Simulation summary

ordered In0.5Ga1.5O3 (Cm, no. 8), +0.5% (010) biaxial strain by GFN1-xTB (tight binding) -> cell volume per atom 12.6 A^3/atom
Co7Ti4Ge6 (Im-3m, no. 229), +1% uniaxial strain parallel to [111] by PET-MAD-S 1.6 (machine-learned potential) -> cell volume per atom 12.9 A^3/atom
MoW3GeSi7 (Amm2, no. 38), +1.5% (010) biaxial strain by r²SCAN -> cell volume per atom 13.9 A^3/atom
ordered Ta1.5Nb0.5O5 (Amm2, no. 38), -1.6% (001) biaxial strain by GGA-PBEsol -> cell volume per atom 16.9 A^3/atom
ordered Zr0.75Hf0.25O2 (P-4m2, no. 115) by SevenNet-0 (machine-learned potential) -> cell volume per atom 11.6 A^3/atom
vacancy-ordered double perovskite Cs2TeI6, -1% uniaxial strain parallel to [111] by DFT-LDA -> cell volume per atom 40.4 A^3/atom
fcc YH3, +2.4% (001) biaxial strain by GGA-PBEsol -> cell volume per atom 8.4 A^3/atom [observed: unstrained YH3 (P-3c1): volume = 9.57 Å³/atom (diffraction)]
AlSbP2Br2 (P2/m, no. 10), at a pressure of 2 GPa by PET-MAD-S 1.6 (machine-learned potential) -> cell volume per atom 23.0 A^3/atom
RuZrPb2O6 (Fm-3m, no. 225) by GGA-PBEsol -> cell volume per atom 13.1 A^3/atom
HgTe (I-4m2, no. 119) by CHGNet 0.3.0 (machine-learned potential) -> cell volume per atom 36.8 A^3/atom [observed: HgTe (F-43m): volume = 34.01 Å³/atom (diffraction)]
TiSi (Cmmm, no. 65) by GGA-PBE -> cell volume per atom 14.6 A^3/atom
AgAuTe4 (P2/c, no. 13) by r²SCAN -> cell volume per atom 29.4 A^3/atom [observed: volume = 27.81 Å³/atom (diffraction)]
GeBi2Te4 (R-3m), -3% biaxial strain in the (0001) plane by r2SCAN+rVV10 -> cell volume per atom 31.5 A^3/atom [observed: unstrained GeBi2Te4 (R-3m): volume = 29.61 Å³/atom (diffraction)]
NiAgCu2 (P2), +4.5% biaxial strain in the (001) plane by DFT-LDA -> cell volume per atom 12.8 A^3/atom
wurtzite LiCl, -1.6% (0001) biaxial strain by SCAN -> cell volume per atom 20.0 A^3/atom [observed: unstrained LiCl (Fm-3m): volume = 17.00 Å³/atom (diffraction)]
PbMgSe2 (R3m, no. 160) by RPBE -> cell volume per atom 35.2 A^3/atom
HfO2 (P42/nmc, no. 137) by PET-MAD-S 1.6 (machine-learned potential) -> cell volume per atom 11.1 A^3/atom [observed: HfO2 (P21/c): volume = 11.53 Å³/atom (diffraction)]
Co2SrK2F8 (R-3m, no. 166) by PBE+U -> cell volume per atom 17.5 A^3/atom
CuNi4Co3 (P4mm, no. 99), -1% uniaxial strain parallel to [100] by GGA-PBE -> cell volume per atom 11.0 A^3/atom
Al6Co2Pt (Immm, no. 71) by PET-OMat-S (machine-learned potential) -> cell volume per atom 15.9 A^3/atom
ZrHfSiGe (Pm, no. 6), +1% (001) biaxial strain by PET-MAD-S 1.6 (machine-learned potential) -> cell volume per atom 18.1 A^3/atom
3C-SiC (F-43m), +3% uniaxial strain along [110] by r²SCAN -> cell volume per atom 10.6 A^3/atom [observed: unstrained SiC (F-43m): volume = 10.35 Å³/atom (diffraction)]
AlMnO3 (P-1, no. 2), +2.4% (001) biaxial strain by GGA-PBE -> cell volume per atom 10.0 A^3/atom
cubic LaAlO3 (Pm-3m), +0.8% biaxial strain in the (001) plane by GGA-PBE -> cell volume per atom 11.3 A^3/atom [observed: unstrained LaAlO3 (Pm-3m): volume = 11.11 Å³/atom (diffraction)]